Computed values

## LaLuO<sub>3</sub> in R3c, rhombohedral
an estimate of Ce³⁺'s light (PBEsol ΔSCF and a learned potential's force constants, scaled to measurement) results
estimated Ce³⁺ 5d→4f emission energy: 3.02 eV